DFT results

Ag2GeMgSe4 [No. 82] was studied in DFT (r2SCAN), where its electron effective mass equals 0.14 m_e. AlNbO7Sc2 [No. 8] was studied in DFT (LDA), where its electron effective mass equals 2.90 m_e. Ca3F8Mg [No. 221] was studied in HLE16, where its electron effective mass equals 1.30 m_e. Within TPSS, bismuthinite (Bi2S3) [Pnma] is found to have an electron effective mass of 0.36 m_e. In the lab, Bi2S3 (Pnma) shows an electron mass of 0.76 m_e (polycrystal, 3.4e+19 carriers per cm³, 295 K). Ba3CaN2Sb2Zn2 [No. 6] was studied in DFT-PBEsol (remark: doubtful: the gap is so narrow that the bands may be inverted), where its electron effective mass equals 0.83 m_e. LaLu4S12Sc3 [No. 6] was studied in DFT (r2SCAN) (remark: doubtful), where its electron effective mass equals 1.83 m_e. A two-dimensional crystal of ordered Sr0.5Ca0.5I2 [No. 10] (2 monolayers) was studied in rVV10 (remark: doubtful), where its electron effective mass equals 0.55 m_e. Within DFT (r2SCAN), SnGeSiC7 [Cm] is found to have an electron effective mass of 0.64 m_e. Cd5Se2STe2 [Imm2] was studied in DFT-PBEsol (remark: doubtful: the gap is so narrow that the bands may be inverted), where its electron effective mass equals 0.05 m_e. CdO3SnZn [No. 11] was studied in HISS, where its electron effective mass equals 0.46 m_e. S4Sb6Te5 [No. 8] was studied in HSE06+D3(BJ) (remark: doubtful: the result may have an error that comes from the set-up or the analysis), where its electron effective mass equals 0.19 m_e. Within r2SCAN+rVV10, Cl3HMn [No. 2] (remark: not the ground state; doubtful) is found to have an electron effective mass of 1.57 m_e. Within HISS, Al2As3In [No. 36] (remark: doubtful) is found to have an electron effective mass of 0.19 m_e. Within vdW-DF-C09, a two-dimensional crystal of ordered InSe0.75S0.25 is found to have an electron effective mass of 0.20 m_e. Within DFT (r2SCAN), RbSnCl3 [P21/m] is found to have an electron effective mass of 2.89 m_e. MgSb2Sn [No. 122] was studied in DFT-PBEsol, where its electron effective mass equals 0.04 m_e. O6Ta2V [No. 12] was studied in DFT-PBEsol (remark: doubtful: the gap is so narrow that the bands may be inverted), where its electron effective mass equals 1.12 m_e. ordered SnS0.5Se1.5 [No. 31] was studied in r2SCAN+rVV10 (remark: doubtful), where its electron effective mass equals 0.34 m_e. Within DFT-PBEsol, Cs3H4Pd2Rb [No. 38] is found to have an electron effective mass of 0.38 m_e. Within MS0, Ca2MgS3 [No. 164] is found to have an electron effective mass of 0.46 m_e. Within DFT (r2SCAN), BaHf2PbS8Sr2 [No. 38] (remark: doubtful) is found to have an electron effective mass of 0.27 m_e. Ba2H3In3Sn3Sr [No. 146] was studied in DFT-PBEsol (remark: doubtful), where its electron effective mass equals 0.25 m_e. BaH3N3Sr5 [No. 157] was studied in DFT (r2SCAN), where its electron effective mass equals 0.67 m_e. BeCuGaS4Zn [No. 82] was studied in DFT-PBEsol, where its electron effective mass equals 0.22 m_e.